Computed values

Crystal	Symmetry	Case	measured	Functional	Remark	Result
Ga4SnS7	Pc	-	-	PBEsol	-	heat of formation -0.66 eV per atom
β-lithium gallate	-	-	-	RPBE	-	heat of formation -1.89 eV per atom
trirutile nickel tantalate	-	-	-	BLYP	-	ε∞ 6.48
α-dibismuth trimolybdenum dodecaoxide	-	-	static permittivity = 19 (ceramic, at microwave frequency)	PBE	it relaxed far from the starting structure	static dielectric constant κ 39.2
Tl4PbTe3	I4/mcm	-	band gap = 0.19 eV (tetragonal, single crystal, ellipsometry / UV-vis diffuse reflectance)	HSE06	-	calculated band-gap energy 0.43 eV
AsSeI	P2_1/c	on the r2SCAN+rVV10 structure	-	HSE06	-	calculated band-gap energy 2.04 eV
cesium metavanadate	Pbcm	on the r2SCAN structure	optical gap = 3.4 eV (absorption edge, approximate)	DD-RSH-CAM with spin-orbit coupling	-	calculated band-gap energy 7.07 eV
V5Ge3	I4/mcm	-	-	optB88-vdW	-	spin magnetic moment of V 0.00 Bohr magnetons
wurtzite CdSe	P63mc	-	volume = 28.05 Å³/atom (diffraction)	HSEsol	-	cell volume per atom 28.0 Å³/atom
CeRhAs	Pnma	-	a = 7.535, b = 4.308, c = 7.365 Å (diffraction, on the paper's own axes)	revPBE+D3	-	unit-cell parameter a 6.954 angstrom; unit-cell parameter b 4.329 angstrom; c lattice constant 7.417 angstrom
Sc5Ge3	P6_3/mcm	-	-	PET-MAD (a learned potential that was trained on r2SCAN), at its own relaxed structure and not DFT's	-	cell volume per atom 20.0 Å³/atom
lacunar spinel GaMo4S8	F-43m	-	volume = 17.77 Å³/atom (diffraction)	SCAN	-	cell volume per atom 18.0 Å³/atom
Rb5Li6B11O22	C2	-	-	B3LYP	-	calculated min. direct gap 6.39 eV
HgIn2Te4	I-42m	-	-	vdW-DF3-opt2	-	heat of formation -0.24 eV per atom
Ru3Sn7	Im-3m	-	volume = 20.46 Å³/atom (293 K, diffraction)	BLYP	-	cell volume per atom 22.7 Å³/atom
CuNb3O8	P2_1/c	-	volume = 11.67 Å³/atom (diffraction)	revPBE	-	cell volume per atom 12.3 Å³/atom
Pb3(B3O7)(NO3)	Pnma	-	-	B3LYP	-	calculated band-gap energy 4.91 eV
PtS	P42/mmc	on the r2SCAN structure	cohesive energy = 4.83 eV per atom	diffusion Monte Carlo	-	atomisation energy per atom 4.65 eV per atom
rutile manganese(II) fluoride	P4_2/mnm	-	formation enthalpy = -190 kcal/mol (298 K)	optB88-vdW	-	heat of formation -2.53 eV per atom
monoclinic chromium(II) sulfide	-	-	-	HSE06	in its own antiferromagnetic order	magnetization M 0.00 μB per atom
rock-salt CaS	Fm-3m	-	static permittivity = 9.3	HSEsol	-	static dielectric constant κ 10.4
CePt2	Fd-3m	-	-	r2SCANh	-	heat of formation -1.28 eV per atom
cadmium antimonide	Pbca	-	-	HSE06+D3	-	bulk modulus K 54 GPa
tetragonal Nb5Ge3	-	-	-	RPBE	-	magnetization M 0.00 μB per atom
argyrodite-type Ag7AsS6	-	-	volume = 20.52 Å³/atom (diffraction)	r2SCAN+rVV10	-	cell volume per atom 20.2 Å³/atom
L12 ScPt3	Pm-3m	-	formation enthalpy = -380 kJ/mol	revTPSS	-	heat of formation -1.04 eV per atom
cubic silicon pyrophosphate	Pa-3	-	-	r2SCAN, harmonic	-	ω_max(Γ) with LO-TO splitting 1362 cm⁻¹
Cr2GeC MAX phase	P63/mmc	-	a = 2.95, c = 12.08 Å (MAX phase)	PBE+D3	-	unit-cell parameter a 2.914 angstrom; c lattice constant 11.901 angstrom
monoclinic gallium oxide	-	-	electronic permittivity = 3.57 (β)	r2SCAN0	-	ε∞ 3.41
orthorhombic LaGaO3	Pnma	-	band gap = 4.4 eV (orthorhombic perovskite)	HSE06+D3	-	calculated band-gap energy 5.76 eV
spinel Tm2CdS4	-	-	-	PBE	-	cell volume per atom 24.9 Å³/atom
BaHo2ZnO5	Pnma	-	-	RPBE	-	heat of formation -2.70 eV per atom